Crystal & Symmetry & Case & observed & Method & Remark & Theoretical lowest direct band-gap energy E_dir [eV] \\
\hline
Nb4SrBaO12 & P2/m, no. 10 & (100)-plane biaxial strain: +2.4% & unstrained Ba0.5Sr0.5Nb2O6 (alloy, P4bm): smallest direct gap = 4.4 eV (photoelectrolysis quantum efficiency) & r²SCAN & - & 3.436 \\
AlAgSe2 & Ama2, no. 40 & constrained to the AgGaSe2 lattice & unstrained AlAgSe2 (I-42d): band gap = 2.7 eV (powder, diffuse reflectance) & r²SCAN & doubtful: the gap is so narrow that the bands may be crossed or inverted & 0.073 \\
Pb3Cd2S3Se2 & Imm2, no. 44 & - & - & HSE06 & - & 1.631 \\
BiCa2I & R-3m, no. 166 & constrained to the Sr2BiI lattice & - & CAM-B3LYP & - & 4.252 \\
Ti3SrO7 & P21/m, no. 11 & uniaxially strained by -2% along [100] & - & AM05 & - & 2.790 \\
Cu2HgSnSe2S2 & Fmm2 & -0.8% biaxial strain in the (001) plane & - & HSE06 & - & 0.571 \\
C4H4As8 & P21/c, no. 14 & - & - & rVV10 & doubtful & 0.572 \\
WCo2Si3 & P-4m2, no. 115 & (001)-plane biaxial strain: +0.8% & - & r²SCAN & - & 0.669 \\